Sr2MgAs2 (Cmc21) was studied in r²SCAN, where its volume equals 29 Å³ per atom.
Mg6TeS5 (Cm) was studied in r²SCAN, where its mean distance from Te to its 4 nearest neighbours equals 2.731 Å and its mean distance from S to its 4 nearest neighbours equals 2.468 Å.
Within TPSS, rhombohedral Sr4N2HBr (R-3m, rhombohedral) is found to have a mean electron mass of 0.78 electron masses.
rhombohedral ordered Ga0.4Al0.6P (R3m, rhombohedral) was studied in GGA-PBEsol, where its lowest optical phonon at the zone centre (negative if imaginary) equals 63.79 cm⁻¹, its mean lattice thermal conductivity at 300 K equals 42.46 W/(m K), its lattice thermal conductivity across the c axis at 300 K equals 50.56 W/(m K) and its mean lattice thermal conductivity at 300 K with a single isotope of each element equals 43.57 W/(m K).
monoclinic ordered Sc2Te2.5Se0.5 (C2, monoclinic) was studied in GGA-PBEsol, where its volume equals 28 Å³ per atom.
Within HSE, AuInGa2 (P4/mmm) is found to have a volume of 20 Å³ per atom.
monoclinic barium molybdate (P21/m, monoclinic) was studied in PET-OMAD-S (machine-learned potential), where its bulk modulus equals 37 GPa. Experiment gives BaMoO4 (scheelite, I41/a) a bulk modulus of 56 GPa (high-pressure synchrotron powder X-ray diffraction).
tetragonal BaLa2Ag (P4mm, tetragonal) was studied in optPBE-vdW, where its volume equals 37 Å³ per atom.
Within GGA-PBEsol, 33R-silicon carbide (+1% biaxial strain in the (11-20) plane, other dimensions held) is found to have a static permittivity of 11. Experimentally, unstrained SiC (phase not stated) has a static permittivity of 9.72 (300 K).
Within r²SCAN, orthorhombic SrCaIr4Ge4 (Cmmm, orthorhombic) (+0.5% biaxial strain in the (001) plane) is found to have a volume of 19 Å³ per atom.
Within PBEsol+D3(BJ), trigonal AlSiP (P3m1, trigonal) is found to have a calculated band gap of 0.8 eV.
orthorhombic Li3Cu (Pmm2, orthorhombic) was studied in SOGGA, where its volume equals 15 Å³ per atom.
Within r²SCAN, monoclinic K2SCl6 (C2/m, monoclinic) is found to have a volume of 26 Å³ per atom.
Within HSE, trigonal Ta2TiCo9 (P-3m1, trigonal) (+1.5% biaxial strain in the (0001) plane) is found to have a calculated band gap of 0.0 eV.
tetragonal Zr5Zn (P4/mmm, tetragonal) was studied in PET-MAD-S 1.6 (machine-learned potential) (remark: without LO-TO splitting), where its top optical phonon equals 178 cm⁻¹.
Within r²SCAN, ZrNbAs (I4/mmm) (+0.8% biaxial strain in the (001) plane) is found to have a strain normal to the (001) plane of -0.472 %.